Simulation summary

Within PET-OMAD-S (machine-learned potential), Ca2Hf2SiCl5 in #71 is found to have a bulk modulus B_0 of 43 GPa.
Within GFN1-xTB (tight binding), Al3PAs2 in #36 is found to have a bulk modulus B_0 of 68 GPa.
ScAlB2N4 in Pm was studied in PET-OMat-S (machine-learned potential), where its bulk modulus B_0 equals 169 GPa.
Within GGA-PBEsol, B2 ZrRu is found to have a bulk modulus B_0 of 199 GPa.
In4P2AsSb in #8 was studied in r²SCAN, where its bulk modulus B_0 equals 57 GPa.
Within MACE-MPA-0 (machine-learned potential), MgZn4O5 in #82 is found to have a bulk modulus B_0 of 127 GPa.
CdHgSeTe in #156 was studied in Stillinger-Weber (force field), where its bulk modulus B_0 equals 47 GPa.
Within GGA-PBEsol, Ba4GeBr4 in #215 is found to have a bulk modulus B_0 of 22 GPa.
Co2Ni5 in Immm was studied in PET-OMat-S (machine-learned potential), where its bulk modulus B_0 equals 191 GPa.
Within PET-OMAD-S (machine-learned potential), CuAl3 in #164 is found to have a bulk modulus B_0 of 87 GPa.
Within SevenNet-l3i5 (machine-learned potential), YAuCu4 in #216 is found to have a bulk modulus B_0 of 122 GPa.
Within rigid-ion Morse (force field), MgSiO3 in R3c is found to have a bulk modulus B_0 of 208 GPa. In experiments on MgSiO3 (perovskite (orthorhombic), Pnma), the bulk modulus is 246.4 GPa (298 K, adiabatic).
Within DFT-LDA, Cd6S2Se3Te in #156 is found to have a bulk modulus B_0 of 58 GPa.
Within MACE-MPA-0 (machine-learned potential), In3AlO6 in #148 (R3 ordering, 12% unlike pairs) is found to have a bulk modulus B_0 of 167 GPa.
WZ indium monoarsenide was studied in PET-OMAD-S+D3(BJ) (machine-learned potential), where its bulk modulus B_0 equals 59 GPa. Measurements on InAs (F-43m) find a bulk modulus of 58 GPa.
Within PET-MAD-S 1.6 (machine-learned potential), In5P2As3 in Imm2 is found to have a bulk modulus B_0 of 59 GPa.